crystal  space group  functional  volume per atom [Å³ per atom]  expt.
PtTe  P6_3mc  r2SCAN+D4  23.9  PtTe (P63/mmc): volume 19.93 Å³/atom (diffraction)
Cd4Sb3As  Pc  r2SCAN+rVV10  27.4  -